SnSb3 in Pmm2 was studied in HSE (remark: doubtful), where its Fermi velocity averaged over the Fermi surface equals 7.797 10⁵ m/s.
Within rVV10, C6H14P4O4Te2 in P-1 (biaxially strained by +1.2% in the (001) plane) is found to have a lattice parameter a of 6.002 Å, a lattice parameter b of 7.695 Å, a length of lattice vector c of 10.02 Å, a crystal density of 2.111 g cm⁻³, an average distance from each atom to its closest neighbor of 1.370 Å and a distance from tellurium to the closest atom in its first coordination shell of 2.050 Å.
Experimentally, TaB2 (P6/mmm) has a shear modulus of 228 GPa (powder) and a Young's modulus of 550 GPa. Within SevenNet-0 (machine-learned potential), AlB2-type tantalum diboride is found to have a G_VRH of 96.58 GPa, an isotropic Young's modulus in the Voigt–Reuss–Hill (VRH) scheme of 262.1 GPa, a second-order elastic constant C11 of 497.1 GPa, a second-order elastic constant C12 of 267.1 GPa, a second-order elastic constant C13 of 202.2 GPa and a second-order elastic constant C33 of 434.1 GPa.
AcAgSeO6 in P312 was studied in GGA-PBEsol, where its enthalpy of formation equals -1.3 eV per atom.
Nb5W4Cr in P4/mmm was studied in r²SCAN, where its second-order elastic constant C33 equals 375.8 GPa, its second-order elastic constant C44 equals 38.19 GPa, its polycrystalline Poisson's ratio ν (Hill average) equals 0.380, its v_L (polycrystal) equals 5.006 km s⁻¹, its transverse wave speed c_T in a polycrystalline solid equals 2.204 km s⁻¹ and its elastic-constant Debye temperature T_D equals 291.3 K.
Within GGA-PBEsol, Pb3Sn3S2Se4 in P-3m1 is found to have an enthalpy of formation of -0.5 eV per atom.
Within r2SCAN+D3(BJ), BaAg2Bi4 in Cmmm (remark: doubtful) is found to have a near-Fermi-level density of states (DOS, window half-width ≈ 0.2 eV) of 0.406 states/eV per atom.
YZr2N3 in I4/mmm was studied in OFR2, where its volume equals 13 Å³ per atom.